Calculated properties

With GW (G₀W₀@PBE), we obtain for lithium zinc nitride (LiZnN) (space group F-43m) a calculated smallest valence-to-conduction band gap at the same k-point of 1.389 eV. When it is measured, the band gap is 1.98 eV (photoacoustic spectroscopy).